Calculated properties

At the r2SCAN level, ZrPtAl (P-62m, hexagonal) shows a volume of 17.7 Å³/atom. At the r2SCAN level, SrCuF6 (R-3m) shows a volume of 12.2 Å³/atom. At the r²SCAN+rVV10 level, HoErNCl3 (C2/m, monoclinic) shows a volume of 21.6 Å³/atom. According to r2SCAN, CaAg(SeO3)2 (C2/c, monoclinic) has a volume of 15.0 Å³/atom. At the r2SCAN level, Ba2Pd3ZnSn4 (P-4m2, tetragonal) shows a volume of 24.6 Å³/atom. According to r²SCAN+rVV10, Fr4H3F (Pm-3m, cubic) has a volume of 31.0 Å³/atom. At the r²SCAN+rVV10 level, LiIrCl6 (C2, monoclinic) shows a volume of 22.1 Å³/atom. At the r²SCAN+rVV10 level, C20H10N4O2 (P-1) shows a volume of 9.7 Å³/atom. Experimentally, C20H10N4O2 (P-1) has a volume of 10.30 Å³/atom (296 K, diffraction).